Simulation summary

* C₂₆H₁₀N₄O₄ (P1̄): r2SCAN+D3(BJ) density 1.553 g/cm³, mean distance to the nearest neighbour 1.201 Å, lattice constant a 7.476 Å, lattice constant b 7.596 Å, lattice constant c 8.750 Å, mean distance from the O site to its 2 nearest neighbours 1.368 Å
* ZrRuCoMg (F-43m), on the lattice of ZrRuCoAl: HISS theoretical band gap 0.0 eV
* Na₂InAlTe₄ (I4̄): PET-OMat-S (machine-learned potential) (remark: doubtful: it relaxed to a cell whose proportions differ from the given one's by over 8%) energy of formation -0.7 eV per atom
* IrPdSi (P4/nmm): WC density of states within about 0.2 eV of the Fermi level 0.696 states/eV per atom
* CdMgSe₂ (P3m1), +3.6% shear deformation between [112̄0] and [11̄00]: HSE06@PBE theoretical smallest direct gap 2.008 eV
* cotunnite (plumbous chloride), +0.75% shear deformation between [010] and [100]: GGA-PBEsol (remark: doubtful) mean electron mass 0.59 electron masses
* NaBeSb (P4/nmm): r²SCAN theoretical smallest direct gap 0.683 eV
* C4H6 (C2/m): r2SCAN+D3(BJ) lattice constant a 7.276 Å, density 1.033 g/cm³, mean distance to the nearest neighbour 1.115 Å, β of the conventional cell 103.7 °, shortest distance from H to its first shell of neighbours 1.091 Å, longest distance from H to its first shell of neighbours 1.093 Å [lab value: a = 7.159, b = 6.455, c = 4.078 Å (5 K, high-resolution neutron powder diffraction, on the paper's own axes)]
* HfFeNiSi₂ (Cccm): DFT-LDA energy of formation -0.8 eV per atom
* Pt₅Sn₂ (P4/mmm): PET-OMat-S (machine-learned potential) volume 18 Å³ per atom
* Rh4CoAl5 (P4/mmm): r2SCAN+rVV10 volume 13 Å³ per atom
* V4Mo3Fe (P4/mmm): SevenNet-0 (machine-learned potential) (remark: without LO-TO splitting) top optical phonon 239 cm⁻¹
* SiSe₂ (silicon(IV) selenide) (Ibam), +1.5% strain applied along the [100] axis: rev-vdW-DF2 (remark: doubtful: it relaxed to a cell whose proportions differ from the given one's by over 8%) hole mass (harmonic mean over directions) 1.240 m_e, energy relative to the unstrained cell 0.094 meV/atom, uniaxial stress, positive in tension 0.104 GPa
* Sr3Ga3Ge2TaO14 (P321): DD-RSH-CAM theoretical smallest direct gap 7.457 eV
* Ta5RuGe2 (P-4m2): GGA-PBEsol energy of formation -0.3 eV per atom
* TiNbN (P4/nmm), on the lattice of ZrNbN: HSE density of states within about 0.2 eV of the Fermi level 0.352 states/eV per atom, shear modulus (Hill average) 71.13 GPa, Young's modulus (Hill average) 179.6 GPa, elastic constant C11 217.4 GPa, elastic constant C12 22.38 GPa, elastic constant C13 106.4 GPa
* CoPdB₂ (P2₁/c), +2% strain applied along the [010] axis: DFT-LDA density of states within about 0.4 eV of the Fermi level 0.488 states/eV per atom
* CoPt₂Ni₃Si₆ (P4mm), +1% strain applied along the [110] axis: r²SCAN mean transverse strain -0.183 %
* YZrFe₂CGe₂ (Cm): PET-OMat-S (machine-learned potential) volume 15 Å³ per atom
* Ag₃VSe₄ (Ima2): GGA-PBEsol net moment 0.0 μB per atom
* NaScS2 (R-3m), -1.5% uniaxial strain along [11-20]: GGA-PBEsol volume 20 Å³ per atom
* TiBi₂FeO₆ (R3): HSE (remark: doubtful) theoretical band gap 2.4 eV
* 4H-SnS2 (P63mc), +1% uniaxial strain along [11-20]: DD-r2SCANH theoretical smallest direct gap 2.781 eV, median energy of the optical transitions 6.856 eV [lab value: unstrained SnS2 (CdI2 type (C6), P-3m1): smallest direct gap = 2.88 eV (direct transition, optical absorption)]
* Ba₂GaNbO₆ (P4/mmm): evGW0@PBEsol theoretical band gap 2.7 eV
* Co₄Fe (R3̄m): EAM (force field) volume 11 Å³ per atom
* SiO2 (P1), +1% uniaxial strain along [100]: PET-OMat-S+D3(BJ) (machine-learned potential) energy relative to the unstrained cell 0.546 meV/atom, uniaxial stress, positive in tension 1.042 GPa
* Mn₃As₂O₈ (P1̄): HSE (remark: not the ground state) density 4.255 g/cm³, mean distance to the nearest neighbour 1.775 Å, lattice constant a 5.423 Å, lattice constant b 5.341 Å, lattice constant c 6.790 Å, mean distance from the Mn site to its 4 nearest neighbours 2.119 Å
* TiCo₄Ni (F4̄3m): GGA-PBEsol elastic constant C44 94.73 GPa, largest spin moment on one atom 1.357 μB, Poisson's ratio (Hill average) 0.311, longitudinal speed of sound in a polycrystal 6.152 km/s, transverse speed of sound in a polycrystal 3.223 km/s, elastic Debye temperature 476.9 K
* U₂Fe₃Sn (P6₃/mmc): r²SCAN (remark: doubtful: it includes the strain energy of another functional's geometry) energy of formation 0.1 eV per atom
* HfRu2Cu (P4/mmm), at 12 GPa: rMGGAC (remark: doubtful: the run may have ended in a false, metastable or unconverged electronic or spin state) density of states within about 0.2 eV of the Fermi level 0.967 states/eV per atom, mean Fermi velocity 3.858 10⁵ m/s
* Pt₂NiAgCo₈ (P2/m), +1% strain applied along the [010] axis: GGA-PBEsol volume 12 Å³ per atom
* InSb₃S₂Te₄ (Pm): r2SCAN+D3(BJ) (remark: doubtful) hole mass (harmonic mean over directions) 0.234 m_e